Computed values

According to r2SCAN, Na3 Nb1 Se2 Te2 in Fmm2, No. 42 has a CBM effective mass of 1.02 m₀.

According to CHGNet 0.3.0 (machine-learned potential), Cr1 Cu2 Ge1 Se4 in I-42m, No. 121 (-3% biaxial strain parallel to (001)) has a mean atomic volume of 22.5 Å³ per atom.

According to PBEsol, In1 Mn3 Pd4 in I4/mmm, No. 139 (remark: not the ground state) has a near-Fermi-level density of states (DOS, window half-width ≈ 0.2 eV) of 0.498 states/eV per atom, a spin polarization around the Fermi energy of -37.17 %, a largest single-site spin moment (m_max) of 3.883 μ_B, a magnetocrystalline anisotropy energy (positive for an easy axis) of -0.096 meV atom⁻¹, a magnetocrystalline anisotropy energy per unit volume (positive values favor an easy axis) of -1.029 MJ/m³ and a M_orb for the most magnetic atomic species of 0.012 μ_B.

According to PBEsol, Fe1 In5 Y3 in P-62m, No. 189 (remark: not the ground state) has a net magnetic moment μ of 0.16 Bohr magnetons per atom.

As measured, LuTaO4 (P2/c) has a volume of 11.92 Å³/atom (diffraction). At the N12 level, lutetium tantalate (LuTaO4) in I41/amd, No. 141 shows a mean atomic volume of 13.9 Å³ per atom.

According to PBEsol, Ni7 V2 in C2/m, No. 12 (remark: doubtful: it relaxed to a cell whose proportions differ from the given one's by over 8%) has an optical reflectivity at a wavelength of 589 nm of 68.11 %, a refractive index at 589 nm of 3.326, an extinction coefficient κ (λ = 589 nm) of 4.796, a refractive index at 193 nm of 1.146 and an extinction coefficient κ (λ = 193 nm) of 1.982.

According to PBEsol, Fe1 S4 V4 in I4/m, No. 87 has a net magnetic moment μ of 0.21 Bohr magnetons per atom.

According to PET-OMAD-S (machine-learned potential), Cd1 Pb6 Se8 Sn1 in P2/m, No. 10 (uniaxially strained by -1.5% along [100]) has a total energy per atom referenced to zero strain of 0.722 meV atom⁻¹ and a tension-positive uniaxial stress of -0.550 GPa.

At the vdW-DF-C09 level, alpha-quartz silica in P3221, No. 154 (+1.5% shear deformation between [0001] and [11-20]) (remark: doubtful) shows a directionally averaged hole effective mass (harmonic mean) of 3.089 m₀.

According to HSE12s, ordered NbPtSe2.5Te1.5 in P3m1, No. 156 has a theoretical bandgap energy of 0.00 eV.

According to r2SCAN, Al1 Ca1 In1 Se4 in I-4, No. 82 (+2% biaxial (100) strain at constant perpendicular cell length) has a CBM effective mass of 0.33 m₀.

In the lab, BaO2 (I4/mmm) shows a = 3.815, c = 6.851 Å (tetragonal CaC2 type, 298 K) and a density of 5.43 g/cm³ (tetragonal). At the PBEsol level, CaC2-type barium peroxide shows a cell parameter a of 3.790 Å, a ρ_calc of 5.755 g/cm3 and a mean NN distance of 1.873 Å.

According to HSE06+D3(BJ), magnesium scandium sulfide (MgSc2S4) in R-3m, No. 166 (+1.8% shear deformation between [11-20] and [1-100]) has a CBM effective mass of 1.53 m₀.

Experimentally, unstrained ZnSe (F-43m) has a band gap of 2.7 eV (bulk). At the DD-RSH-CAM level, zinc selenide (ZnSe) in P42/mnm, No. 136 (-1.5% biaxial strain parallel to (100)) shows a theoretical minimum direct energy gap of 3.009 eV.

According to SOGGA, Cu5AgP in P4/mmm has a near-Fermi-level density of states (DOS, window half-width ≈ 0.2 eV) of 0.337 states/eV per atom.

According to HSE06, Ag2 Rb1 Te2 Tl1 in P-3m1, No. 164 has a theoretical bandgap energy of 1.13 eV.

At the DD-RSH-CAM level, C16 Co3 Cr1 N1 O14 in P21/m, No. 11 (at p = 2 GPa) shows a theoretical bandgap energy of 4.79 eV.

At the PET-OMat-S (machine-learned potential) level, Cu1 N2 P1 in I-42d, No. 122 (uniaxially strained by -0.8% along [001]) shows a mean atomic volume of 9.7 Å³ per atom.

At the MACE-MPA-0 (machine-learned potential) level, Co12 Mo2 Ta1 W1 in P-6m2, No. 187 (+1% biaxial strain parallel to (0001)) shows a total energy per atom referenced to zero strain of 3.465 meV atom⁻¹ and an average in-plane stress (tensile positive) of 4.631 GPa.

At the HSE06 level, ordered NaIn0.5Al0.5S2 in I-4, No. 82 (constrained to the Na2InAlSe4 lattice) shows a theoretical bandgap energy of 3.39 eV.

According to PET-OMat-S (machine-learned potential), As6 Ga2 In1 Sb3 in P3m1, No. 156 has an E_f of -0.01 eV per atom.

According to r2SCAN, Rh1 Ta1 in Pm-3m, No. 221 has a ρ_calc of 14.70 g/cm3, a mean NN distance of 2.752 Å, a cell parameter a of 3.177 Å and an avg. NN distance at the Ta site (8 neighbors) of 2.752 Å.

According to HSE06, dicesium hexachloroplutonate (Cs2PuCl6) in P-3m1, No. 164 has a theoretical bandgap energy of 2.95 eV.

According to HSE06, SrZrWO6 in P312 has a mean atomic volume of 14.7 Å³ per atom.